At the DFT-r2SCAN level, AlIr3 (I4/mcm) shows a density of states within about 0.4 eV of the Fermi level of 0.725 states/eV per atom.

At the DFT-PBEsol level, Sn3Ni3Cu4Ag2 (P3m1) shows a volume of 14.3 Å³/atom.

At the rev-vdW-DF2 level, TiMo3S7Te (Pm) shows a formation energy of -0.97 eV/atom.

At the HSE06+D3 level, CH7N7O4 (Pc) (P = 1.5 GPa) shows a calculated band gap of 3.51 eV.

At the DFT (LDA) level, ZnNi6Mn (P4/mmm) shows a calculated band gap of 0.00 eV.

At the DFT-PBEsol level, In4Rh6TiHf (Amm2) (+2% biaxial strain parallel to (001)) shows a volume of 16.3 Å³/atom.

According to r²SCAN+SOC, Al3Co2W3 (P-62m) (-2.4% biaxial strain parallel to (11-20)) has a density of states within about 0.2 eV of the Fermi level of 0.586 states/eV per atom, an energy relative to the unstrained cell of 13.45 meV/atom and a mean in-plane stress, positive in tension of -5.968 GPa.

At the AM05 level, In5PAs4 (I4/mmm) shows a density of states within about 0.2 eV of the Fermi level of 0.531 states/eV per atom.

At the r²SCAN+D3(BJ) level, InSH (Pm) (uniaxial strain ∥ [001]: -2%) shows a volume of 22.0 Å³/atom.

At the DFT-PBEsol level, Mn4Fe2GeSi (P-4m2) (remark: doubtful) shows a lattice constant a of 3.946 Å, a lattice constant c of 5.592 Å, a density of 8.243 g/cm³, a mean distance to the nearest neighbour of 2.410 Å, a shortest distance from Mn to its first shell of neighbours of 2.403 Å and a longest distance from Mn to its first shell of neighbours of 2.847 Å.

At the r²SCAN+D3(BJ) level, TaMo2TiS8 (P-6m2) (uniaxial strain ∥ [1-100]: -0.8%) shows a lattice constant a of 3.229 Å, a lattice constant c of 24.42 Å, a density of 5.074 g/cm³, a mean distance to the nearest neighbour of 2.417 Å, a shortest distance from S to its first shell of neighbours of 2.405 Å and a longest distance from S to its first shell of neighbours of 2.448 Å.

In experiments on Fe3Sn (P63/mmc), the volume is 13.98 Å³/atom (diffraction). According to DFT (LDA), Fe3Sn (Pm-3m) has a volume of 12.8 Å³/atom.

According to LAK, G-phase Al12Mn (P = 20 GPa) has a density of states within about 0.4 eV of the Fermi level of 0.203 states/eV per atom.

According to HISS, cubic perovskite rubidium lead trichloride (Pm-3m) has a calculated band gap of 3.06 eV.

At the DFT-r2SCAN level, MnNF (Pmn2_1) (P = 8 GPa) shows a lattice constant a of 2.839 Å, a lattice constant b of 4.724 Å, a lattice constant c of 4.255 Å, a density of 5.117 g/cm³, a mean distance to the nearest neighbour of 1.877 Å and a shortest distance from N to its first shell of neighbours of 1.808 Å.

According to r²SCAN+D3(BJ), UAg2O4 (Cmmm) (remark: doubtful) has a hole mass (harmonic mean over directions) of 1.528 m_e.

At the TASK level, ZrLuSbO6 (P312) (remark: doubtful) shows a hole mass (harmonic mean over directions) of 1.835 m_e.

According to SCAN, PtSSe (P6_3mc) (remark: doubtful: it includes the strain energy of another functional's geometry) has a formation energy of -0.53 eV/atom.

At the r²SCAN+SOC level, Hg2PoTe (P4/mmm) (+3% strain along [110], no Poisson relaxation) shows a density of states within about 0.2 eV of the Fermi level of 0.581 states/eV per atom, a mean Fermi velocity of 6.566 10⁵ m/s and a uniaxial stress, positive in tension of 1.872 GPa.

At the SevenNet-l3i5+D3(BJ) (machine-learned potential) level, ordered In0.8Ga0.2Sb (I-4) (remark: without LO-TO splitting) shows a highest zone-center phonon of 195 cm-1.

According to MS1, ZnBa3O4 (Amm2) has a volume of 22.2 Å³/atom.

At the HSE06+BSE level, Cs2MgBr2Cl2 (I4/mmm) shows a binding energy of the lowest direct exciton of 0.732 eV, an energy of the lowest bright exciton of 4.824 eV and a refractive index at 589 nm with excitons of 1.838.

According to PBEsol+DMFT, Pb2FeC6N6 (P-3) has a largest lasting moment of a d shell in the paramagnet of 0.000 μB and a largest instantaneous moment of a d shell of 1.437 μB.

At the MACE-MPA-0 (machine-learned potential) level, NiWSrAs2 (I-4m2) shows a bulk modulus of 74 GPa.

According to MS0, orthorhombic calcium zirconate (Pnma) has a median energy of the optical transitions of 8.775 eV.

At the rev-vdW-DF2 level, ordered AlSe0.5S0.5 (P-3m1) shows a volume of 23.5 Å³/atom.

According to vdW-DF-cx, KBrF2 (R-3m) has an elastic constant C44 of -1.45 GPa.

At the HSE06+D3(BJ) level, P4SO6 (P2_1/c) (P = 1 GPa) shows a calculated smallest direct gap of 4.511 eV and a hole mass (harmonic mean over directions) of 0.806 m_e.

According to DFT-HSE06, Cr12La (I4/mmm) (remark: doubtful: it includes the strain energy of another functional's geometry) has a formation energy of 1.34 eV/atom.

Experiment gives unstrained Pt (Fm-3m) a volume of 15.09 Å³/atom (diffraction). According to PET-MAD-S 1.6 (machine-learned potential), platinum (Pt) (uniaxial strain ∥ [001]: -1.2%) has a volume of 15.4 Å³/atom.

According to MACE-MPA-0 (machine-learned potential), SnBe2GeAs4 (I-4) has a lowest optical phonon at the zone centre (negative if imaginary) of 85.93 cm⁻¹.

At the DFT-r2SCAN level, NaNbO3 (Pm-3m) (at 4 GPa) (remark: without LO-TO splitting) shows a highest zone-center phonon of 566 cm-1.